DFT results

tetragonal B2 Hf1 Pt2 (I4/mmm); r²SCAN; min. optical phonon freq. at Γ (imag. as negative) 11.04 cm⁻¹
tetragonal Cd1 Hg1 Mg1 Te3 (P-4m2); r²SCAN; effective mass of electrons 0.10 m0
Cu2IrAg (P4/mmm); r²SCAN; V/N 13.5 A^3/atom
rhombohedral Al2 As4 In5 Sb3 (R3m); PET-OMAD-S (machine-learned potential); C44 20.61 GPa; Poisson's ratio νH in the Hill approximation 0.297; HV (empirical estimate) 3.540 GPa; vL (polycrystal) 3.940 km s⁻¹; polycrystalline shear wave velocity 2.116 km s⁻¹; Debye characteristic temperature from elastic data 228.2 K
rhombohedral Al3 Ga1 In1 P5 (R3m); GGA-PBEsol; bulk modulus K 82 GPa
SrPdZn4 (F-43m); HISS+SOC; computed VBM–CBM gap 0.00 eV
rhombohedral C3 Ga4 (R-3m), +0.8% biaxial strain parallel to (0001); GGA-PBEsol; V/N 12.4 A^3/atom
tetragonal As1 Ba2 F2 Sb1 Zn2 (P4mm); GAM; heat of formation -1.67 eV atom⁻¹
InGaTe2 (Cm); LDA; ω_max(Γ) of the simulation cell 229.0 cm⁻¹
tetragonal C1 Ta1 Ti1 (I4_1md); GGA-PBEsol; bulk modulus K 205 GPa
cubic O8 Ti1 Zr3 (P-43m), -0.8% biaxial strain parallel to (001); GGA-PBEsol; energy relative to the unstrained structure 1.895 meV/atom; mean in-plane normal stress in the tension-positive convention -3.582 GPa
chalcopyrite CuGaS2 (I-42d), -3% uniaxial strain along [110], other dimensions held; r²SCAN; computed VBM–CBM gap 1.41 eV; vs observed: unstrained CuGaS2 (chalcopyrite, I-42d): band gap 2.43 eV
NbRu3Co2 (P-6m2); AM05; near-Fermi-level density of states (DOS, window half-width ≈ 0.2 eV) 1.184 states/eV per atom; degree of spin polarisation around EF 9.16 %; largest local magnetic moment (spin contribution) 0.966 μB
tetragonal Ba1 Na1 Sb1 (P4/nmm); r²SCAN; effective mass of electrons 0.32 m0
Gd2BiO2 (I4/mmm); r²SCAN; computed VBM–CBM gap 0.00 eV
cubic F6 Ge1 Sr1 (Fm-3m); r2SCAN+SOC; V/N 18.6 A^3/atom